DFT results

Ru4Rh3 [P63/m]; r2SCAN; DOS near E_F (about ±0.4 eV) 1.011 states/eV per atom
AgAuCl₄ [#15]; TASK; calculated minimum direct band gap 1.140 eV
CrN [I4/m], (110) surface, 15.9 Å film; r2SCAN; DOS near E_F (about ±0.2 eV) 0.847 states/eV per atom
Ca₅Ga₂Al [#69], neutral Ca vacancy (V(Ca)) (8-fold site), 32-atom cell, from the pure elements; r2SCAN+SOC (remark: doubtful: it includes the strain energy of another functional's geometry); formation energy E_f 2.21 eV
In₂TeS₄ [#87], neutral Te vacancy (V(Te)), 28-atom cell; vdW-DF2; total spin magnetic moment of the cell 2 μ_B; largest single-site spin moment (m_max) 0.284 μ_B
monoclinic ZrO2 [P21/c], Ce substituting for Zr, 1 in 8; DD-PBE0; calculated largest energy gap near the Fermi level 4.338 eV; calculated ε(lowest unoccupied) − ε(highest occupied) 4.338 eV [lab value: undoped ZrO2 (P21/c): band gap = 5.5 eV]
Pt₂Te₃ [#12], Mg substitutional on Pt (Mg(Pt)) (next to 3 Pt and 3 Te), 1 in 12; HSE06; DOS near E_F (about ±0.4 eV) 0.285 states/eV per atom
Ga8Se3S5 [Cm]; HSE06+D3(BJ) (remark: doubtful: it includes the strain energy of another functional's geometry); energy of mixing ΔE_mix (reference states: GaSe and GaS, both in space group P63/mmc) 6.282 meV per atom
Li₄AgCu [#38]; HISS; mean atomic volume 16.0 Å³ per atom
Hf₂Ti₂Al₃ [#65], neutral antisite Hf on the Ti sublattice (Hf(Ti)), 28-atom cell, from the pure elements; HSE06 (remark: doubtful: it includes the strain energy of another functional's geometry); formation energy E_f 0.05 eV
Ta₂Pt₉In [#123], Mo substitutional on Ta (Mo(Ta)), 1 in 4; r2SCAN; energy of substitution 1.90 eV
Ta₃W [#123], Hf substitutional on W (Hf(W)), 1 in 8; HISS; DOS near E_F (about ±0.4 eV) 0.840 states/eV per atom
MnIrPt₂ [#123], Ni substitutional on Ir (Ni(Ir)), 1 in 8; PBEsol; DOS near E_F (about ±0.4 eV) 0.897 states/eV per atom; degree of spin polarisation around E_F -1.61 %; total spin magnetic moment of the cell 0.267 μ_B; largest single-site spin moment (m_max) 3.440 μ_B
In₇P₂As₂Sb₃ [#160]; PET-OMAD-S (machine-learned potential); elastic tensor component C44 19.73 GPa; ν_H 0.300; H_V (empirical estimate) 3.355 GPa
Sr₃PtSn₃ [#2], Sb substitutional on Sn (Sb(Sn)) (next to 1 Pt and 1 Sn), 1 in 12; r2SCAN; cell parameter a 4.832 angstrom; lattice constant b 6.364 angstrom; lattice constant c 15.11 angstrom; average of the 2 shortest interatomic distances from the doping site 2.898 angstrom; relative change in mean atomic volume -0.234 %
BaCa₂Br₆ [#162], neutral Br vacancy (V(Br)), 27-atom cell; PBEsol; calculated largest energy gap near the Fermi level 3.298 eV; calculated ε(lowest unoccupied) − ε(highest occupied) 0.511 eV